First-principles data

Q: What does r2SCAN give for MgCd3O4 (Cmmm)?
A: The ΔE_f is -1.62 eV/atom.

Q: What does HSE06 + SOC give for RhSi (P21/c)?
A: The undoped Seebeck coefficient α at room temperature (scattering rate ∝ DOS) is 2 μV/K, the undoped Seebeck coefficient α at 600 K (scattering rate ∝ DOS) is 18 μV/K and the undoped Seebeck coefficient α at 900 K (scattering rate ∝ DOS) is 27 μV/K.

Q: What does r2SCAN+rVV10 give for AuSn2As3 (Cc)?
A: The ΔE_f is -0.03 eV/atom.

Q: What does r2SCAN give for MgZn2TeO6 (C2/c)?
A: The gravimetric heat capacity at constant volume (298 K) is 0.488 kJ/(kg K).

Q: What does r2SCAN + SOC give for holes in the valence band of C6H4CdN4S2 (P21/m)?
A: The thermoelectric power at 600 K and a carrier density of 1e+18 cm⁻³ is 738 μV/K, the thermoelectric power at 600 K and a carrier density of 1e+19 cm⁻³ is 540 μV/K, the thermoelectric power at 600 K and a carrier density of 1e+20 cm⁻³ is 343 μV/K and the thermoelectric power at 600 K and a carrier density of 1e+21 cm⁻³ is 149 μV/K.

Q: What does r2SCAN+rVV10 give for Ba2MnAs2 (Ibam) (temp. 300 K)?
A: The frequency at 50% cumulative lattice thermal conductivity for 100 nm grains is 44 cm^-1 and the frequency at 90% cumulative lattice thermal conductivity for 100 nm grains is 97 cm^-1.

Task: estimate the r2SCAN+rVV10 result for CaSb2Te4 (R-3m).
Answer: average on-site force constant of Ca 67 N/m, average on-site force constant of Sb 71 N/m and average on-site force constant of Te 68 N/m

Q: What does r2SCAN give for Dy4NiGa12 (Im-3m)?
A: The plasma energy ħω_p is 3.4 eV, the Fermi-surface rms of the electron group velocity is 0.66 ×10⁶ m/s, the density of states at the Fermi level for both spins is 0.18 per eV per atom, the electron–phonon coupling constant λ is 0.25, the transport e-ph coupling strength (λ_tr) is 0.25 and the energy below which phonons contribute 50% of the transport coupling constant λ_tr is 14 meV.

Q: What does r2SCAN give for AgHf2(PO4)3 (R-3c)?
A: The pressure derivative of the highest mode frequency is 6.5 cm-1/GPa, the mode Grüneisen parameter γ(ω_max) is 0.67, the min. Grüneisen γ (modes ≥ 50 cm-1) is -20.1 and the bulk modulus of elasticity is 124 GPa.

Q: What does r2SCAN give for the XPS S 2p signal of 2H-MoS2 (reference: 2H-TaS2, in space group 194)?
A: The core-level binding energy referenced to the VBM is 161.81 eV, the ΔBE is 1.00 eV, the initial-state core-level shift is 0.81 eV and the screening contribution to ΔE_B is 0.19 eV.

Q: What does r2SCAN give for Y3CrS6 (Pnnm) (temp. 600 K)?
A: The lattice thermal conductivity (k_L) is 1.6 W/(m·K), the lattice contribution to thermal conductivity in the isotopically pure limit is 1.6 W/(m·K), the lattice thermal conductivity at a grain size of 100 nm is 1.4 W/(m·K), the lattice contribution to the thermal diffusivity is 0.80 mm²/s, the isochoric heat capacity Cv is 2.02 MJ/(m³ K) and the heat-capacity-weighted anharmonic phonon linewidth as a percentage of frequency is 3.0.

Task: estimate the HSE06 + SOC result for AgAuP3 (C2/m).
Answer: intrinsic conductivity normalised by the scattering time τ along the axis of highest σ at room temperature 5e-05 ×10¹⁸ per Ω m s, intrinsic conductivity normalised by the scattering time τ along the axis of highest σ at 600 K 0.029 ×10¹⁸ per Ω m s, intrinsic conductivity normalised by the scattering time τ along the axis of highest σ at 900 K 0.32 ×10¹⁸ per Ω m s, electrical conductivity divided by relaxation time (undoped, second-best conducting axis, 300 K) 1.8e-05 ×10¹⁸ per Ω m s, electrical conductivity divided by relaxation time (undoped, second-best conducting axis, 600 K) 0.011 ×10¹⁸ per Ω m s and electrical conductivity divided by relaxation time (undoped, second-best conducting axis, 900 K) 0.12 ×10¹⁸ per Ω m s

Q: What does r2SCAN give for NiAs-type CuSn (P63/mmc)?
A: The plasma energy ħω_p is 8.3 eV, the Fermi-surface rms of the electron group velocity is 1.25 ×10⁶ m/s, the ω_log is 11 meV, the ħω̄_2 is 13 meV, the EPC constant λ × second moment of the phonon energy ⟨ω²⟩ is 62 meV² and the energy below which phonons contribute 50% of the EPC constant λ is 12 meV.

Task: estimate the r2SCAN result for YOF (Pnma) (temp. 300 K).
Answer: frequency at 50% cumulative lattice thermal conductivity for 100 nm grains 116 cm^-1 and frequency at 90% cumulative lattice thermal conductivity for 100 nm grains 402 cm^-1

In the lab, MnO(OH) (gamma-MnO(OH), P21/c) shows a highest zone-centre phonon of 2650 cm⁻¹ (powder, FTIR).
Q: What does r2SCAN+U give for alpha-MnO(OH) (remark: without LO-TO splitting)?
A: The highest-frequency Γ mode without LO–TO splitting is 2891 cm^-1.

Q: What does r2SCAN give for AgZn2BO4 (I-42m)?
A: The single-axis rms displacement u_rms (Ag, 298 K) is 0.107 Å, the single-axis rms displacement u_rms (Zn, 298 K) is 0.085 Å, the single-axis rms displacement u_rms (B, 298 K) is 0.074 Å and the single-axis rms displacement u_rms (O, 298 K) is 0.084 Å.

Task: estimate the r2SCAN result for SrPd2P2 (I4/mmm).
Answer: a-axis resistivity at room temperature 36 μΩ cm and c-axis resistivity at room temperature 14 μΩ cm

Q: What does r2SCAN+rVV10 give for Tl3Cd2I7 (Pbam) (remark: has imaginary modes)?
A: The minimum phonon frequency (negative if imaginary) is -27 cm^-1, the largest phonon frequency in the Brillouin zone is 170 cm^-1 and the highest longitudinal-optic mode frequency at the Brillouin zone centre is 170 cm^-1.

Task: estimate the r2SCAN result for Cu2HgSiSe4 (I-42m) (temp. 300 K).
Answer: cubic anharmonic force as a percentage of the harmonic force at classical thermal displacements 22, percentage share of four-phonon interactions in the scattering of heat-conducting phonons 26 and 100 × κ_C/(κ_P + κ_C) 7

Task: estimate the r2SCAN and r2SCAN+rVV10 result for Ba2AgSb (Fm-3m).
Answer: optical dielectric constant 21.5, ionic dielectric constant 12.8, refractive index (RI) 4.64, birefringence Δn 0.000, reflectivity below the band gap 0.417 and electronic polarizability α_e 29.3 Å³ per formula unit

Q: What does r2SCAN give for Mo6Co7 (R-3m) (at 300 K) (remark: metallic, and in good metals electrons carry most of the heat; the lattice part leaves out scattering by electrons, so may be too high)?
A: The lattice thermal conductivity (k_L) is 12 W/(m·K), the lattice contribution to thermal conductivity in the isotopically pure limit is 12 W/(m·K), the lattice thermal conductivity at a grain size of 100 nm is 8.0 W/(m·K), the lattice contribution to the thermal diffusivity is 3.8 mm²/s, the isochoric heat capacity Cv is 3.00 MJ/(m³ K) and the heat-capacity-weighted anharmonic phonon linewidth as a percentage of frequency is 0.52.

Q: What does r2SCAN give for La2MgO4 (Cmce) (remark: without LO-TO splitting)?
A: The highest-frequency Γ mode without LO–TO splitting is 674 cm^-1.

Q: What does r2SCAN + SOC give for electrons in Li2AuIn (F-43m) (remark: The undoped crystal's own electrons and holes change the coefficient by 10 μV/K or more up to 10²¹ per cm³ at 300 K, up to 10²¹ at 600 K and up to 10²¹ at 900 K, and the second set's often at heavier doping and lower temperature too. Those values hang on the overlap, and on giving electrons and holes the same relaxation time. r2SCAN can close a real gap. HSE06 gives these bands no gap)?
A: The thermoelectric power at room temperature and a carrier density of 1e+18 cm⁻³ is 0 μV/K, the thermoelectric power at room temperature and a carrier density of 1e+19 cm⁻³ is 0 μV/K, the thermoelectric power at room temperature and a carrier density of 1e+20 cm⁻³ is 0 μV/K and the thermoelectric power at room temperature and a carrier density of 1e+21 cm⁻³ is 0 μV/K.

Q: What does r2SCAN + SOC give for holes in the valence band of SrNb2O6 (C2/m)?
A: The thermoelectric power at 600 K and a carrier density of 1e+18 cm⁻³ is 819 μV/K, the thermoelectric power at 600 K and a carrier density of 1e+19 cm⁻³ is 620 μV/K, the thermoelectric power at 600 K and a carrier density of 1e+20 cm⁻³ is 423 μV/K and the thermoelectric power at 600 K and a carrier density of 1e+21 cm⁻³ is 232 μV/K.